compound, space group, case, functional, result, lab value
Ga₂SrN₂, P6₃/mmc, -, HSE06, calculated min. direct gap 1.83 eV, -
Sn₃Li₂O₇, C2/m, -, r2SCAN+rVV10, mass density 5.66 g/cm^3; energy relative to competing phases 115 meV atom⁻¹; atomisation energy per atom 4.72 eV atom⁻¹, -
ZrSe₂S, Pnma, compare: elements, PBE, volume per atom (PBE) 25.13 Å³ per atom; ΔEf (PBE) -1.143 eV atom⁻¹, -
KVF3, I4/mcm, -, r2SCAN+rVV10, atomic volume 13.8 Å³ per atom, KVF3 (Pm-3m): volume = 14.10 Å³/atom (diffraction)
BaCrRuH7, P42/mmc, -, r2SCAN, calculated band-gap energy 0.00 eV, -
Pd₂LaSi, Pnma, -, r2SCAN, mass density 8.21 g/cm^3; energy relative to competing phases 17 meV atom⁻¹; atomisation energy per atom 5.14 eV atom⁻¹; density of states at the Fermi level 0.39 per eV per atom, -
Li₂PbF₆ (lithium hexafluoroplumbate(IV)), P-31m, -, r2SCAN+rVV10, mass density 5.60 g/cm^3; energy relative to competing phases -79 meV atom⁻¹; atomisation energy per atom 3.97 eV atom⁻¹, -
LiBO₂ (lithium metaborate), Pna2₁, -, r2SCAN, atomic volume 7.2 Å³ per atom, LiBO2 (P21/c): volume = 9.26 Å³/atom (diffraction)
CrMnCs₂O₄, I-4, -, r2SCAN, maximum atomic magnetic moment μ_max 3.82 μB; magnetization 0.23 T; energy advantage of parallel spin alignment over the best alternative arrangement 9 meV per magnetic atom, -
BaGdF₅ (barium gadolinium fluoride), C2/c, -, PBE, atomic volume 19.1 Å³ per atom, -
LuAlO₃ (lutetium orthoaluminate), Pnma, -, "PBEsol, on the structure from r2SCAN", PBEsol high-frequency dielectric constant 4.14, -
FeCrB₂O₆, R-3, -, r2SCAN+U, Debye average elastic wave velocity (vm) 5.69 km/s; longitudinal sound velocity along the fastest direction 10.32 km/s; slowest speed of sound in any crystal direction 4.46 km/s; polycrystalline acoustic impedance 38.9 MRayl; minimum lattice thermal conductivity at 300 K (Cahill model) 1.68 W/(m K), -
LaSF (lanthanum sulfofluoride), P4/nmm, -, PBE, shear modulus of elasticity 42 GPa; Young's modulus (Y) 109 GPa, -
Co₄CaO₅, R-3m, -, r2SCAN+U, mass density 5.67 g/cm^3, -
MoNbCo₂O₈, P1, -, r2SCAN, maximum atomic magnetic moment μ_max 2.44 μB; magnetization 0.00 T; energy advantage of parallel spin alignment over the best alternative arrangement -69 meV per magnetic atom, -
FeAu₂C₄N₄, C2/m, -, r2SCAN, net magnetization 0.00 Bohr magnetons per atom, -
Co₂KS₃, Cmcm, -, r2SCAN, atomic volume 22.1 Å³ per atom, -
HgAgLaAs₂, P3m1, -, r2SCAN+rVV10, bulk modulus K 73 GPa, -
Mn₂CrLi₄P₃, Cmme, -, r2SCAN, maximum atomic magnetic moment μ_max 3.77 μB; magnetization 0.00 T, -
LaNI, C2/m, -, r2SCAN, atomic volume 27.6 Å³ per atom, -
Zr₃Hf₂Ge₃, P6₃/mcm, -, r2SCAN, net magnetization 0.00 Bohr magnetons per atom, -
MgTi2N2Cl4, C2/m, -, "G₀W₀@r2SCAN, before the exciton", one-shot GW bandgap before subtracting the exciton binding energy 3.86 eV, -
PdCl3, R-3c, -, r2SCAN+rVV10, maximum atomic magnetic moment μ_max 0.75 μB; magnetization 0.00 T; modulus of the electron spin polarization P(EF) 0.0 %; energy advantage of parallel spin alignment over the best alternative arrangement -19.5 meV per magnetic atom, -
AlZn₂CsS₄, Ima2, -, PBE, atomic volume 29.7 Å³ per atom, -